{"compound": "SrGe2O", "space_group": "P63mc", "method": "r²SCAN", "calculated Kane energy at the minimum direct band gap [eV]": 0.00, "calculated absorption onset relative to the band gap [eV]": 0.10}
{"compound": "Rb2Li2ZrTe4", "space_group": "Ibam", "method": "r²SCAN, of the electrons alone, at long wavelengths", "real part of the refractive index": 2.140, "optical birefringence": 0.138}
{"compound": "Tl2CdThSe4", "space_group": "P2/m", "method": "r²SCAN", "ε∞": 8.23, "frequency of the softest optical mode at the Brillouin-zone center [1/cm]": 22, "highest vibrational frequency [1/cm]": 195}
{"compound": "ThGa2C2", "space_group": "P-3m1", "method": "vdW-DF3-opt2", "ρ_calc [g/cm³]": 9.31, "energy relative to competing phases [meV/atom]": 538, "DOS at the Fermi level [per eV per atom]": 0.33}
{"compound": "Tl4SnSe3", "space_group": "I4cm", "method": "HSE", "calculated Eg (direct) [eV]": 0.56}
{"compound": "kyanite-type Al2GeO5", "method": "r²SCAN", "calculated electronic band gap [eV]": 4.86}
{"compound": "K3Ag3As2", "space_group": "R-3m", "method": "HSE", "atomic volume [A^3/atom]": 28.5, "observed": "volume = 27.64 Å³/atom (diffraction)"}
{"compound": "CsIO3", "space_group": "R3m", "method": "r²SCAN+rVV10", "ρ_calc [g/cm³]": 5.18, "energy relative to competing phases [meV/atom]": -89, "atomisation energy per atom [eV/atom]": 3.25, "observed": "CsIO3 (phase not stated): density = 4.85 g/cm³ (298 K)"}
{"compound": "TlCuThTe3", "space_group": "Cmcm", "method": "r²SCAN+rVV10", "static dielectric constant": 20.4}
{"compound": "1T-PtSe2", "method": "HSE", "calculated Eg (direct) [eV]": 0.87}
{"compound": "NbZn2", "space_group": "Fd-3m", "method": "r²SCAN", "ΔEf [eV/atom]": -0.23}
{"compound": "La2MgGeO6", "space_group": "R-3", "method": "r²SCAN, averaged at 300 K", "direction-averaged hole mass [mₑ]": 1.91}